Computed values

compound  space group  case  functional  remark  result  measured
β-GaS  P63/mmc  -  PET-OMAD-S+D3(BJ) (machine-learned potential)  -  atomic volume 20.2 Å³ per atom  volume = 21.57 Å³/atom (diffraction)
Pb2Bi  P6/mmm  -  PET-OMAD-S (machine-learned potential)  -  elastic stiffness coefficient c11 55.42 GPa; elastic stiffness coefficient c12 59.52 GPa; elastic stiffness coefficient c13 32.64 GPa; elastic stiffness coefficient c33 75.35 GPa; elastic stiffness coefficient c44 -4.79 GPa  -
CsMnAs2Te7  C2  -  BLYP  -  magnetization M 0.24 μ_B/atom  -
ordered Zr0.75Hf0.25O2  Pmm2  [001] axis strained uniaxially by +1%  r2SCAN  -  conduction-band effective mass 0.89 m_0  -
SnGeSb2Te5  R3m  -  optB88-vdW  -  atomic volume 34.0 Å³ per atom  -
Co21Ga2C6  Fm-3m  -  PBE  -  length of lattice vector a 10.33 Å  -
TiCuAl  P3m1  -  PET-OMat-S (machine-learned potential)  -  frequency of the lowest Γ-point optical mode (negative values denote imaginary frequencies) 92.65 cm-1  -
In2BN3  P63mc  -  PET-OMat-S (machine-learned potential)  -  atomic volume 12.7 Å³ per atom  -
NaAgClBr  R3m  biaxially strained by +3% in the (0001) plane  PBE  -  ε⊥ (normal to the (0001) plane) -3.389 %  -
Nb2CoFeS2  Pm  -  PET-OMat-S (machine-learned potential)  -  formation energy from the elements -0.38 eV atom⁻¹  -
D022 VNi3  I4/mmm  under 4 GPa pressure  revTPSS  -  density of states N(E) averaged over approximately EF ± 0.2 eV 0.667 states/eV per atom; mean Fermi speed 2.728 10⁵ m/s  -
Ni2TaSi  P4mm  -  PET-OMat-S (machine-learned potential)  -  atomic volume 12.8 Å³ per atom  -
orthorhombic NaBF4  -  -  PBEsol  -  calculated E_gap 7.97 eV  -
corderoite (Hg3S2Cl2)  I213  at 4 GPa  PBE  -  calculated lowest direct band-gap energy E_dir 2.040 eV  Hg3S2Cl2 (I213) at ambient pressure: optical gap = 3.2 eV
HfW2N3  P-3m1  -  SCAN  -  density of states N(E) averaged over approximately EF ± 0.2 eV 0.395 states/eV per atom  -
GaAlAs2  P3m1  on the lattice of GaAlP2  HSE06@PBE  -  calculated E_gap 1.71 eV  -
Zr3NbO8  Pmmm  -  LAK  doubtful  density of states N(E) averaged over approximately EF ± 0.4 eV 0.331 states/eV per atom  -
VTi3Si2Ge2  Pm  biaxially strained by +2.4% in the (010) plane  SevenNet-0 (machine-learned potential)  -  atomic volume 15.3 Å³ per atom  -
CdMnSe2  R3m  -  PBEsol  not the ground state  atomic volume 26.6 Å³ per atom  -
alpha-Sn  Fd-3m  -  rVV10  -  atomic volume 37.4 Å³ per atom  volume = 34.19 Å³/atom (diffraction)
CrCS  Pmn21  -  PBEsol  -  maximum distance from S to its first-shell neighbors 1.717 Å  -
NaFeSn2O6  C2/c  biaxially strained by +1.6% in the (001) plane  r2SCAN  not the ground state  maximum spin magnetic moment on a single atom 4.124 μB; elastic strain energy 2.171 meV/atom; average of the two in-plane principal stresses (tension taken as positive) 1.680 GPa  -
InAl5Sb6  P31m  -  AM05  -  calculated E_gap 0.91 eV  -
Pd8Ge3Si  Pmm2  -  r2SCAN  -  density of states N(E) averaged over approximately EF ± 0.4 eV 0.431 states/eV per atom  -